| Crystal | Symmetry | System | Method | Result | observed |
|---|---|---|---|---|---|
| cotunnite hafnium(IV) oxide | - | - | PBE | length of lattice vector a 5.553 angstrom; cell length b 3.331 angstrom; c 6.504 angstrom; theoretical density 11.62 g cm⁻³; average nearest-neighbor distance 2.145 angstrom; smallest first-neighbour distance of hafnium 2.141 angstrom | HfO2 (phase not stated): density 10.2 g/cm³ |
| Ti3P-type Ta3Si | - | - | r2SCAN | length of lattice vector a 10.17 angstrom; c 5.191 angstrom; theoretical density 14.12 g cm⁻³; average nearest-neighbor distance 2.575 angstrom; smallest first-neighbour distance of tantalum 2.567 angstrom; first-shell Ta bond distance (max.) 3.218 angstrom | a = 10.193, c = 5.175 Å (PTi3 type), density 14.11 g/cm³ (PTi3 type) |
| InScZnO4 | R3m | under uniaxial strain of +1% in the [11-20] direction | LDA | length of lattice vector a 3.365 angstrom; c 26.05 angstrom; theoretical density 5.595 g cm⁻³; average nearest-neighbor distance 2.008 angstrom; smallest first-neighbour distance of scandium 1.949 angstrom; first-shell Sc bond distance (max.) 2.113 angstrom | - |
| ordered Ga0.5Al0.5Sb | P-4m2 | - | PBE | length of lattice vector a 4.407 angstrom; c 6.206 angstrom; theoretical density 4.687 g cm⁻³; average nearest-neighbor distance 2.695 angstrom; smallest first-neighbour distance of aluminum 2.695 angstrom; first-shell Al bond distance (max.) 2.695 angstrom | - |
| NbO2 | I41/amd | at 9 GPa | PBE | length of lattice vector a 3.996 angstrom; c 8.619 angstrom; theoretical density 6.028 g cm⁻³; average nearest-neighbor distance 1.998 angstrom; smallest first-neighbour distance of niobium 1.998 angstrom; first-shell Nb bond distance (max.) 2.140 angstrom | NbO2 (I41/a) at ambient pressure: density 5.9 g/cm³ (X-ray) |
| TiMoN | I-4m2 | +1.6% (001) biaxial strain | r2SCAN | length of lattice vector a 4.314 angstrom; c 7.817 angstrom; theoretical density 7.207 g cm⁻³; average nearest-neighbor distance 2.072 angstrom; smallest first-neighbour distance of molybdenum 2.075 angstrom; first-shell Mo bond distance (max.) 2.160 angstrom | - |
| ordered InGa0.5Al0.5O3 | P-6m2 | under uniaxial strain of +1.6% in the [0001] direction | PBE | length of lattice vector a 3.314 angstrom; c 12.32 angstrom; theoretical density 5.987 g cm⁻³; average nearest-neighbor distance 1.995 angstrom; smallest first-neighbour distance of oxygen 1.910 angstrom; first-shell O bond distance (max.) 2.212 angstrom | - |
| BaBi2V2O9 | Cmc21 | - | PBE+U | length of lattice vector a 22.26 angstrom; cell length b 6.183 angstrom; c 6.541 angstrom | - |
| rock-salt scandium(III) nitride | Fm-3m | - | PBE | length of lattice vector a 4.510 angstrom; theoretical density 4.268 g cm⁻³; average nearest-neighbor distance 2.255 angstrom; smallest first-neighbour distance of nitrogen 2.255 angstrom; first-shell N bond distance (max.) 2.255 angstrom | a = 4.498 Å (powder X-ray diffraction), density 4.34 g/cm³ (NaCl type, 298 K) |
| Zr2Si3C3Sn2 | P3m1 | at 2 gigapascals | r2SCAN | length of lattice vector a 3.183 angstrom; c 18.55 angstrom; theoretical density 5.513 g cm⁻³; average nearest-neighbor distance 2.130 angstrom; smallest first-neighbour distance of silicon 1.810 angstrom; first-shell Si bond distance (max.) 1.946 angstrom | - |
| MgSnO2 | P21/m | -0.5% uniaxial strain along [010] | PBEsol | length of lattice vector a 4.982 angstrom; cell length b 3.490 angstrom; c 7.471 angstrom; theoretical density 4.591 g cm⁻³; average nearest-neighbor distance 2.036 angstrom; smallest first-neighbour distance of magnesium 1.995 angstrom | - |
| La2FeCo17Ge8 | Fmmm | - | PBE | length of lattice vector a 11.13 angstrom; cell length b 11.28 angstrom; c 11.89 angstrom | - |
| In6TeSSe4 | - | sheet, +1.6% uniaxial strain in its plane, at right angles to a shortest lattice vector | r2SCAN | length of lattice vector a 4.048 angstrom; cell length b 21.38 angstrom; average nearest-neighbor distance 2.645 angstrom; vertical height h between the lowest and highest atoms 5.581 angstrom; smallest first-neighbour distance of sulfur 2.544 angstrom; first-shell S bond distance (max.) 2.556 angstrom | - |
| hexagonal tungsten silicide | - | - | PBE | length of lattice vector a 4.615 angstrom; c 6.647 angstrom; theoretical density 9.754 g cm⁻³; average nearest-neighbor distance 2.579 angstrom; shortest W–X distance (X any atom) 2.592 angstrom | a = 4.614, c = 6.414 Å (hexagonal), density 10.12 g/cm³ (CrSi2 type (C40), X-ray density) |
| Al3NO3 | R-3m | - | PBEsol | length of lattice vector a 5.635 angstrom; c 14.01 angstrom; theoretical density 3.696 g cm⁻³; average nearest-neighbor distance 1.856 angstrom | Al3NO3 (cubic, Fd-3m): density 3.78 g/cm³ (calculated from lattice parameter) |
| MgCu2SnTe4 | I-4 | -0.5% uniaxial strain along [001] | PBEsol | length of lattice vector a 6.173 angstrom; c 12.26 angstrom; theoretical density 5.548 g cm⁻³; average nearest-neighbor distance 2.607 angstrom; smallest first-neighbour distance of tin 2.809 angstrom; first-shell Sn bond distance (max.) 2.809 angstrom | - |
| wurtzite cadmium monosulfide | P63mc | under uniaxial strain of -1.6% in the [11-20] direction | PBEsol | length of lattice vector a 4.137 angstrom; c 6.747 angstrom; theoretical density 4.856 g cm⁻³; average nearest-neighbor distance 2.520 angstrom; smallest first-neighbour distance of sulfur 2.520 angstrom; first-shell S bond distance (max.) 2.527 angstrom | unstrained CdS (hexagonal, P63mc): density 4.826 g/cm³ (single crystal, 298 K); unstrained CdS (wurtzite, P63mc): a = 4.137 Å (300 K) |
| rubidium hexafluoroarsenate(V) (RbAsF6) | R-3 | - | PBEsol | length of lattice vector a 7.553 angstrom; c 7.501 angstrom; theoretical density 3.688 g cm⁻³; average nearest-neighbor distance 1.914 angstrom | a = 7.497 Å (single crystal, single-crystal X-ray diffraction) |
| Co6Pd | P-3m1 | -0.75% (0001) biaxial strain | PBEsol | length of lattice vector a 2.500 angstrom; c 28.32 angstrom; theoretical density 9.965 g cm⁻³; average nearest-neighbor distance 2.427 angstrom; smallest first-neighbour distance of palladium 2.500 angstrom; first-shell Pd bond distance (max.) 2.640 angstrom | - |
| Pb3HfTi2O9 | Cmmm | at 8 gigapascals | r2SCAN | length of lattice vector a 5.579 angstrom; cell length b 16.73 angstrom; c 3.968 angstrom; theoretical density 9.327 g cm⁻³; average nearest-neighbor distance 2.081 angstrom; smallest first-neighbour distance of oxygen 1.900 angstrom | - |
| InAlPAs | Pmm2 | at 1 GPa | PBE | length of lattice vector a 4.085 angstrom; cell length b 4.114 angstrom; c 5.812 angstrom; theoretical density 4.211 g cm⁻³; average nearest-neighbor distance 2.463 angstrom | - |
| In3GaSe3S | P3m1 | +1.2% biaxial strain in the (0001) plane | PBE+D3(BJ) | length of lattice vector a 3.966 angstrom; c 16.28 angstrom; theoretical density 5.115 g cm⁻³; average nearest-neighbor distance 2.592 angstrom; smallest first-neighbour distance of indium 2.555 angstrom; first-shell In bond distance (max.) 2.793 angstrom | - |
| Sr3MnFeO6 | R-3c | - | PBE+U | length of lattice vector a 9.719 angstrom; c 10.97 angstrom | - |
| Mg3Zn2O5 | C2/m | -0.8% biaxial strain in the (001) plane | PBE | length of lattice vector a 9.974 angstrom; cell length b 3.007 angstrom; c 7.425 angstrom; theoretical density 4.838 g cm⁻³; average nearest-neighbor distance 2.121 angstrom; smallest first-neighbour distance of magnesium 2.110 angstrom | - |
| Sc2CrPdSi3 | Pnma | - | PBE | length of lattice vector a 11.24 angstrom; cell length b 3.852 angstrom; c 10.57 angstrom | - |
| ordered Sn0.5Si0.125Ge0.375 | P3m1 | +1.5% (0001) biaxial strain | PBEsol | length of lattice vector a 4.360 angstrom; c 13.95 angstrom; theoretical density 5.214 g cm⁻³; average nearest-neighbor distance 2.637 angstrom; smallest first-neighbour distance of tin 2.596 angstrom; first-shell Sn bond distance (max.) 2.666 angstrom | - |
| CoNiAu2Sn4 | C2/m | -4.5% (001) biaxial strain | r2SCAN | length of lattice vector a 12.17 angstrom; cell length b 3.935 angstrom; c 7.424 angstrom; theoretical density 10.89 g cm⁻³; average nearest-neighbor distance 2.551 angstrom; smallest first-neighbour distance of cobalt 2.541 angstrom | - |
| WMoSi4 | P2 | -1% biaxial strain in the (001) plane | PBEsol | length of lattice vector a 4.535 angstrom; cell length b 6.528 angstrom; c 7.976 angstrom; theoretical density 8.274 g cm⁻³; average nearest-neighbor distance 2.537 angstrom; smallest first-neighbour distance of silicon 2.528 angstrom | - |
| GeTiO4 | P312 | +1% (0001) biaxial strain | r2SCAN | length of lattice vector a 5.629 angstrom; c 9.391 angstrom; theoretical density 2.377 g cm⁻³; average nearest-neighbor distance 1.752 angstrom; smallest first-neighbour distance of germanium 1.721 angstrom; first-shell Ge bond distance (max.) 1.739 angstrom | - |
| TiCuAl | P3m1 | - | PBE | length of lattice vector a 2.781 angstrom; c 6.718 angstrom; theoretical density 5.106 g cm⁻³; average nearest-neighbor distance 2.687 angstrom | - |
| NbWS3Se | P3m1 | +1.2% (0001) biaxial strain | PBE+D3(BJ) | length of lattice vector a 3.296 angstrom; c 12.07 angstrom; theoretical density 6.609 g cm⁻³; average nearest-neighbor distance 2.464 angstrom; smallest first-neighbour distance of selenium 2.547 angstrom; first-shell Se bond distance (max.) 2.547 angstrom | - |
| SiO2 | C2/c | +3% uniaxial strain along [001] | PBE | length of lattice vector a 8.872 angstrom; cell length b 5.057 angstrom; c 9.227 angstrom; theoretical density 2.067 g cm⁻³; average nearest-neighbor distance 1.624 angstrom; smallest first-neighbour distance of oxygen 1.621 angstrom | unstrained SiO2 (amorphous, fused quartz): density 2200 kg/m³ (298 K) |